First-principles data

1T-vanadium diselenide
functional: LDA
spin moment at the V site: 0.00 μ_B

SrFe2As2 (I4/mmm)
functional: AM05
lattice parameter a: 3.921 Å
lattice constant c: 11.287 Å
measured: a = 3.926, c = 12.375 Å (tetragonal ThCr2Si2 type, powder X-ray diffraction)

FeAl (Pm-3m)
functional: RPBE
spin moment at the Fe site: 1.29 μ_B
measured: ordered moment 0 μB (for Fe)

tin hypothiodiphosphate (Sn2P2S6) (Pc)
functional: B3LYP
remark: it relaxed far from the starting structure
computed bandgap: 3.87 eV

NdFeO3 (Pnma)
functional: rVV10
heat of formation: -2.56 eV atom⁻¹
measured: formation enthalpy -1358 kJ/mol (298.15 K, solid-state electrochemical cells and DSC)

fluorite cadmium(II) fluoride
functional: AM05
remark: without LO-TO splitting
highest optical phonon frequency at Γ: 294 cm-1
measured: highest zone-centre phonon 315 cm⁻¹ (300 K, Raman scattering)

L21 Ru2VSi
functional: B3LYP
remark: in its own antiferromagnetic order
net magnetization: 0.00 μ_B/atom

B2 ScRu
functional: vdW-DF2
lattice parameter a: 3.275 Å
measured: a = 3.203 Å (diffraction)

α-beryllium hydride
functional: vdW-DF-cx
lattice parameter a: 4.055 Å
cell length b: 8.902 Å
lattice constant c: 7.630 Å
measured: a = 4.16, b = 9.082, c = 7.707 Å (diffraction, on the paper's own axes)

spinel CuRh2S4 (Fd-3m)
functional: HSE06+D3
net magnetization: 0.10 μ_B/atom

DyCuGe (dysprosium copper germanide) (P6_3mc)
functional: RPBE
longitudinal sound velocity: 4.16 km/s
transverse sound velocity vt: 2.43 km/s
Debye temp.: 293 K

zinc-blende beryllium telluride
functional: optB86b-vdW
heat of formation: -0.38 eV atom⁻¹

Co2Al5 intermetallic (P6_3/mmc)
functional: optB88-vdW
heat of formation: -0.47 eV atom⁻¹
measured: formation enthalpy -70 kcal/mol, or -0.434 eV/atom (298 K)

trigonal tellurium (P3_121)
functional: r2SCAN
lattice parameter a: 4.622 Å
lattice constant c: 5.906 Å
measured: a = 4.457, c = 5.926 Å (hexagonal A8)

Ag2VI3O11 (Pbca)
functional: revPBE+D3
computed bandgap: 1.00 eV

cubic perovskite potassium manganese trifluoride
functional: r2SCAN
aggregate shear modulus: 31.8 GPa
polycrystalline elastic modulus E: 82.8 GPa
effective isotropic Poisson ratio: 0.302
single-crystal elastic constant C11: 127 GPa
single-crystal elastic constant C12: 41.3 GPa
single-crystal elastic constant C13: 41.3 GPa
measured: shear modulus 30.96 GPa (perovskite, single crystal, 298 K, Hill average of single-crystal constants, ultrasonic pulse), Poisson's ratio 0.294 (cubic perovskite, 298 K, Hill average of single-crystal elastic constants, ultrasonic pulse), C11 114.6 GPa (cubic, single crystal, Brillouin scattering), C12 39.7 GPa (perovskite, 293 K, sound velocity)

α-germanium monoselenide (Pnma)
functional: r2SCAN+D3
remark: D3 may have made this false
low-frequency dielectric constant: 18.1

orthorhombic CsPbBr3 (Pnma)
functional: B3LYP
single-crystal elastic constant C33: 21.7 GPa
single-crystal elastic constant C44: 5.2 GPa
single-crystal elastic constant C66: 6.3 GPa

alpha-calcium hydride
functional: PET-MAD (a learned potential that was trained on r2SCAN), at its own relaxed structure and not DFT's
volume per atom: 11.8 Å^3/atom
measured: volume 12.23 Å³/atom (293 K, diffraction)

CaMn2O4 (Pbcm)
functional: optB86b-vdW
lattice parameter a: 3.167 Å
cell length b: 9.883 Å
lattice constant c: 9.662 Å
measured: a = 3.158, b = 9.992, c = 9.674 Å (orthorhombic postspinel, 300 K, Pbcm setting, powder XRD, on the paper's own axes)

Y5Sn3 intermetallic (P6_3/mcm)
functional: PET-OMat (a learned potential that was trained on PBE), at its own relaxed structure and not DFT's
heat of formation: -0.79 eV atom⁻¹
measured: formation enthalpy -0.7545 eV/atom (calorimetry)

alpha-strontium metasilicate
functional: HSEsol
computed bandgap: 6.42 eV

Cs2CdGe3S8 (P212121)
functional: optB88-vdW
computed Eg^dir: 2.08 eV
measured: band gap 3.38 eV (orthorhombic)

CeRh3 intermetallic (Pm-3m)
functional: AM05
net magnetization: 0.00 μ_B/atom

titanium silicocarbide (Ti3SiC2) (P6_3/mmc)
functional: SCAN
aggregate shear modulus: 150 GPa
polycrystalline elastic modulus E: 359 GPa
effective isotropic Poisson ratio: 0.196
single-crystal elastic constant C11: 390 GPa
single-crystal elastic constant C12: 91.5 GPa
single-crystal elastic constant C13: 107 GPa
measured: shear modulus 133.6 GPa (298 K, ultrasonic sound velocity), Young's modulus 322 GPa (298 K, ultrasonic sound velocities), Poisson's ratio 0.2 (298 K)

potassium dimolybdate (K2Mo2O7) (P-1), at the r2SCAN+rVV10 geometry
functional: r2SCAN
high-frequency relative permittivity: 3.25

rock-salt strontia (Fm-3m)
functional: HSEsol
computed bandgap: 4.68 eV
measured: band gap 5.7 eV

Ba2SmInSe5 (barium samarium indium selenide) (Cmc2_1)
functional: optB86b-vdW
lattice parameter a: 4.305 Å
cell length b: 18.862 Å
lattice constant c: 13.270 Å
measured: a = 4.287, b = 18.805, c = 13.25 Å (153 K, diffraction, on the paper's own axes)

ytterbium hexaboride (YbB6) (Pm-3m)
functional: HSE06+D3
volume per atom: 9.8 Å^3/atom

diiron arsenide (Fe2As) (P4/nmm)
functional: revPBE
remark: in its own antiferromagnetic order
net magnetization: 0.00 μ_B/atom

Co3Al2Si3O12 garnet
functional: PET-OMat, Reuss's bound at 300 K, on a structure that the potential relaxed and DFT didn't
bulk modulus K: 157 GPa

lutetium nickel borocarbide (LuNi2B2C) (I4/mmm)
functional: MS2
heat of formation: -0.43 eV atom⁻¹